DFT results

With PBE, we obtain for Zr2VW3Si3 in Amm2 a density of states within about 0.4 eV of the Fermi level of 0.695 states/eV per atom.
Calculations on a Co dopant on a Ni site (14-fold site) in Mg3Ni20B6 in Fm-3m (1-in-20 replacement) with LDA (remark: doubtful) yield a density of states within about 0.4 eV of the Fermi level of 0.764 states/eV per atom and a spin polarisation near the Fermi level of -9.64 %.
With LDA, we obtain for an Ag dopant on a Pt site (next to 2 Ge, 4 Pt and 4 Si) in Pt4GeSi3 in P2_1/m (12.5% Ag substitution) a density of states within about 0.4 eV of the Fermi level of 0.297 states/eV per atom.
With AM05, we obtain for a S dopant on a N site (next to 3 Mo and 3 Ti) in TiMo3N4 in P-6m2 (25% S substitution) a density of states within about 0.4 eV of the Fermi level of 0.437 states/eV per atom.
With r2SCAN, we obtain for a Mg dopant on a Cd site in Nb2Cd3P4 in P-43m (1-in-12 replacement) a density of states within about 0.4 eV of the Fermi level of 0.552 states/eV per atom.
Calculations on ZrTaNbMo3C6 in Pm with PBE yield a density of states within about 0.4 eV of the Fermi level of 0.422 states/eV per atom.
Calculations on a neutral N vacancy (next to 6 Ti) in ZrTi3N4 in Pm-3m (32-atom cell) with AM05 yield a density of states within about 0.4 eV of the Fermi level of 0.396 states/eV per atom.
With PBE, we obtain for a Zn dopant on a Co site (next to 2 Co, 5 Cu and 5 Ni) in CoNiCu2 in Cm (1-in-6 replacement) a density of states within about 0.4 eV of the Fermi level of 0.952 states/eV per atom, a spin polarisation near the Fermi level of -55.52 %, a net spin moment of the cell of 9.918 μB and a largest spin moment on one atom of 1.653 μB.
With optB88-vdW, we obtain for Pt2Pd4Si3 in Amm2 (remark: doubtful) a density of states within about 0.4 eV of the Fermi level of 0.219 states/eV per atom.
With vdW-DF-C09, we obtain for K2RhF6 in P-3m1 a density of states within about 0.4 eV of the Fermi level of 0.577 states/eV per atom, a spin polarisation near the Fermi level of -53.71 % and a largest spin moment on one atom of 0.637 μB.
With PBEsol, we obtain for TiVO4 in Pc a density of states within about 0.4 eV of the Fermi level of 0.373 states/eV per atom, a spin polarisation near the Fermi level of 82.11 % and a largest spin moment on one atom of 0.707 μB.
Calculations on HfZrN2 in P-3m1 with LAK yield a density of states within about 0.4 eV of the Fermi level of 0.243 states/eV per atom.
Calculations on TaW2MoSi8 in P2/m with r2SCAN yield a density of states within about 0.4 eV of the Fermi level of 0.223 states/eV per atom.
With PBE, we obtain for Si2CGe in R3m a density of states within about 0.4 eV of the Fermi level of 0.215 states/eV per atom.
With PBEsol, we obtain for a neutral N vacancy in Zr2TaC2N in I4/mmm (30-atom cell) a density of states within about 0.4 eV of the Fermi level of 0.272 states/eV per atom.
With optB86b-vdW, we obtain for SiC in P2_1 a density of states within about 0.4 eV of the Fermi level of 0.163 states/eV per atom.
Calculations on MnTe in P-3m1 with PBE yield a density of states within about 0.4 eV of the Fermi level of 0.432 states/eV per atom and a largest spin moment on one atom of 3.762 μB. Experiment gives MnTe (NiAs type, P63/mmc) an ordered moment of 5 μB (for Mn).
With r2SCAN, we obtain for SnC3Si20 in P3m1 a density of states within about 0.4 eV of the Fermi level of 0.117 states/eV per atom.
With PBEsol, we obtain for neutral interstitial H in LiSb in P4/mmm (cell size N_atoms = 32) (remark: doubtful) a density of states within about 0.4 eV of the Fermi level of 0.311 states/eV per atom.
Calculations on HfTiSiGe in P1 with r2SCAN+SOC yield a density of states within about 0.4 eV of the Fermi level of 0.365 states/eV per atom.
Calculations on a Sn dopant on a Zr site in Hf3ZrN4 in Pm-3m (1-in-4 replacement) with PBE yield a density of states within about 0.4 eV of the Fermi level of 0.315 states/eV per atom.
With PBE, we obtain for a neutral B interstitial in delta-MoN in P63mc (32-atom cell) a density of states within about 0.4 eV of the Fermi level of 0.419 states/eV per atom.
Calculations on a neutral S vacancy (site 5 of 5) in Nb2W2S5Se3 in P3m1 (36-atom cell) with GFN1-xTB (tight binding) yield a density of states within about 0.4 eV of the Fermi level of 0.552 states/eV per atom.
With PBE, we obtain for a neutral N vacancy (site 2 of 3) in Ga2Al2N3P in Pmm2 (32-atom cell) a density of states within about 0.4 eV of the Fermi level of 0.101 states/eV per atom.
With r2SCAN, we obtain for a neutral Se antisite on the Pt site in PtSeTe in P3m1 (cell size N_atoms = 27) a density of states within about 0.4 eV of the Fermi level of 0.277 states/eV per atom.
Calculations on zeta′-Au5Sn with PBE+D3(BJ) (remark: doubtful) yield a density of states within about 0.4 eV of the Fermi level of 0.248 states/eV per atom.
Calculations on NbMoSe2Te2 in P-6m2 with PBE+D3(BJ) (remark: doubtful) yield a density of states within about 0.4 eV of the Fermi level of 0.468 states/eV per atom.
Calculations on a Ti dopant on a Hf site in BaHfAl4 in F-43m (1-in-4 replacement) with r2SCAN yield a density of states within about 0.4 eV of the Fermi level of 0.609 states/eV per atom, a net spin moment of the cell of 0.001 μB and a largest spin moment on one atom of 0.002 μB.
Calculations on a Ga dopant on a Sn site in Cd2SnS2Se in I4mm (1-in-5 replacement) with r2SCAN (remark: doubtful: this method may have relaxed the cell to another structure than the given one) yield a density of states within about 0.4 eV of the Fermi level of 0.085 states/eV per atom.
Calculations on a neutral Ru antisite on the Cu site in RuCuAl4 in R-3m (cell size N_atoms = 24) with LAK yield a density of states within about 0.4 eV of the Fermi level of 0.421 states/eV per atom.
Calculations on Ni6MoSi6 in P6/mmm with LDA (remark: doubtful) yield a density of states within about 0.4 eV of the Fermi level of 0.432 states/eV per atom.
With r2SCAN, we obtain for CuMnSb in I-4m2 a density of states within about 0.4 eV of the Fermi level of 0.181 states/eV per atom and a largest spin moment on one atom of 4.108 μB. Measurements on CuMnSb (F-43m) find an ordered moment of 3.4 μB (for Mn, 10 K, time-of-flight neutron powder diffraction refinement).